DFT results

rock-salt yttrium antimonide | DFT (PBEsol) | bulk modulus 65 GPa; vs expt.: bulk modulus = 66 GPa (NaCl type)
trigonal manganese carbide (Mn<sub>6</sub>C) in No. 162 | DFT (r2SCAN) | bulk modulus 307 GPa
rhombohedral CS<sub>14</sub> in No. 166, at 2 GPa | r2SCANh | calculated smallest valence-to-conduction band gap at the same k-point 3.358 eV
triclinic C<sub>22</sub>H<sub>8</sub>S<sub>6</sub> in No. 2, at 1 GPa | r2SCAN+D3(BJ) | minimum optical phonon frequency ω<sub>min</sub> at the Γ point (imaginary modes negative) 35.03 cm-1
monoclinic intermetallic La<sub>4</sub>Rh<sub>4</sub>InPb in No. 12, on the lattice of La4Rh4InGa | DFT (PBEsol) | density of states within about 0.2 eV of the Fermi energy 0.810 states/eV per atom
tetragonal strontium molybdate (SrMoO<sub>4</sub>) in No. 140 | DFT (PBEsol) | calculated smallest valence-to-conduction band gap at the same k-point 2.749 eV
L10 PtCo in No. 123, +0.5% uniaxial strain along [001] | DFT (PBEsol) | total magnetic moment per atom 1.1 μB per atom; vs expt.: unstrained PtCo (P4/mmm): net moment = 1.2 μB/atom
trigonal intermetallic Co<sub>4</sub>NiCu in No. 156 | SCAN | density of states within about 0.2 eV of the Fermi energy 0.725 states/eV per atom | spin polarisation of the electronic states near the Fermi level -62.64 % | largest single-site spin moment (m<sub>max</sub>) 1.885 μ_B
Sr5Bi2OTe in P4/mmm | rMS-RPBEl | calculated electronic band gap 1.0 eV
trigonal tin platinum sulfide (Sn<sub>2</sub>PtS<sub>6</sub>) in No. 164 | DFT (r2SCAN) | calculated electronic band gap 1.1 eV
orthorhombic intermetallic Zr<sub>6</sub>FeMg<sub>5</sub> in No. 71 | DFT (PBEsol) | θ<sub>D</sub> from the mean sound velocity 284.2 K
CuH2OCl in Pmma | DFT (r2SCAN) | θ<sub>D</sub> from the mean sound velocity 193.3 K
tetragonal manganese ruthenium silicide (MnRuSi<sub>4</sub>) in No. 123 | MACE-MPA-0 (machine-learned potential) | Voigt–Reuss–Hill shear modulus 107.1 GPa | Hill-averaged Young's modulus 268.7 GPa | elastic stiffness coefficient c<sub>11</sub> 314.1 GPa | elastic stiffness coefficient c<sub>12</sub> 120.2 GPa | elastic stiffness coefficient c<sub>13</sub> 104.0 GPa | elastic stiffness coefficient c<sub>33</sub> 359.0 GPa
rhombohedral nickel copper chloride (NiCuCl<sub>6</sub>) in No. 148 | r2SCAN-L | density of states within about 0.2 eV of the Fermi energy 1.025 states/eV per atom
orthorhombic scandium niobate (ScNbO<sub>4</sub>) in No. 65, +1.6% uniaxial strain along [100] | GW (G₀W₀@r2SCAN) | calculated smallest valence-to-conduction band gap at the same k-point 3.651 eV; vs expt.: ScNbO4 (P2/c): optical gap = 4.8 eV (from a fit with excitons, not a Tauc plot, at room temperature, by diffuse reflectance, on a powder)
orthorhombic Li<sub>2</sub>SOH<sub>2</sub> in No. 31 | hybrid DFT (HSE06) | a 5.505 Å | b lattice parameter 4.709 Å | c 5.127 Å | ρ 1.598 g/cc | average nearest-neighbor distance 1.433 Å
tetragonal ytterbium palladium gold antimonide (Yb<sub>2</sub>PdAuSb<sub>2</sub>) in No. 115 | SevenNet-l3i5 (machine-learned potential) (remark: without LO-TO splitting) | highest phonon wavenumber at q = 0 (without LO–TO splitting) 122 cm-1
monoclinic intermetallic Fe<sub>3</sub>Mn<sub>2</sub>Pt<sub>4</sub>Au<sub>3</sub> in No. 10 | DFT (PBEsol) | average volume per atom 14 Å3/atom
monoclinic lanthanum gold gallium oxide (LaAu<sub>2</sub>GaO<sub>4</sub>) in No. 12, on the lattice of LaAu2AlO4 | hybrid DFT (HSE06) | average nearest-neighbor distance 2.011 Å | Ga-site bond length averaged over the 6 nearest neighbours 2.040 Å
cubic intermetallic Hf<sub>3</sub>Pb in No. 223 | DFT (r2SCAN) | ρ 13.97 g/cc | average nearest-neighbor distance 2.888 Å | a 5.610 Å | Pb-site bond length averaged over the 12 nearest neighbours 3.136 Å
monoclinic ordered Cd<sub>0.25</sub>Hg<sub>0.25</sub>Zn<sub>0.5</sub>Te in No. 6, -1.2% biaxial strain in the (001) plane | hybrid DFT (HSE06) | electron effective mass 0.09 m₀
monoclinic C<sub>10</sub>H<sub>12</sub>N<sub>2</sub> in No. 9, at 1.5 GPa | HSE06+D3(BJ) | calculated smallest valence-to-conduction band gap at the same k-point 3.909 eV
rhombohedral Zn<sub>5</sub>Be<sub>2</sub>S<sub>5</sub>Se<sub>2</sub> in No. 160 | PET-OMat-S (machine-learned potential) (remark: without LO-TO splitting) | highest phonon wavenumber at q = 0 (without LO–TO splitting) 587 cm-1
tetragonal intermetallic NbAg<sub>8</sub> in No. 139 | DFT (PBEsol) (remark: without LO-TO splitting) | highest phonon wavenumber at q = 0 (without LO–TO splitting) 179 cm-1
stolzite (PWO), -0.5% uniaxial strain along [001] | HSEsol | calculated electronic band gap 4.4 eV; vs expt.: unstrained PbWO4 (I41/a): band gap = 4.7 eV (thermoluminescence and photocurrent)
SrSc2S3O in Cmc21, +0.75% biaxial strain in the (001) plane | hybrid DFT (HSE06) | a 3.660 Å | b lattice parameter 11.84 Å | c 12.78 Å | ρ 3.474 g/cc | average nearest-neighbor distance 2.403 Å | minimum first-shell coordination distance d<sub>min</sub> of Sr 2.880 Å
K4Li2AlGaP4 in I222, +0.75% biaxial strain in the (001) plane | hybrid DFT (HSE06) | longest Ga bond length in the first coordination shell 2.442 Å | strain along the (001) plane normal -0.629 %
trigonal tin molybdenum sulfide (SnMo<sub>2</sub>S<sub>8</sub>) in No. 164 | r2SCAN+D3(BJ) | density of states within about 0.4 eV of the Fermi energy 0.381 states/eV per atom
SrPb5Se6 in C2/m | PET-OMat-S (machine-learned potential) | minimum optical phonon frequency ω<sub>min</sub> at the Γ point (imaginary modes negative) 38.92 cm-1
Ti2SiGeO8 in I-4m2, on the lattice of Zr2SiGeO8 | ωB97X | threshold energy for strong absorption (10 per micrometer) 9.063 eV | power reflection coefficient at 589 nm 8.823 % | optical constant n at 589 nm 1.845 | k (589 nm) 0.000 | optical constant n at 193 nm 2.049 | k (193 nm) 0.000
CuAu-ordered InGaP2 in P-4m2, +2.4% biaxial strain in the (001) plane, other dimensions held | DFT (PBEsol) (remark: without LO-TO splitting) | highest phonon wavenumber at q = 0 (without LO–TO splitting) 316 cm-1; vs expt.: unstrained InGaP2 (alloy, F-43m): highest zone-centre phonon = 372 cm⁻¹ (infrared transmission)
cubic ordered HgS<sub>0.25</sub>Te<sub>0.75</sub> in No. 215 | DFT (PBEsol) | formation energy -0.1 eV per atom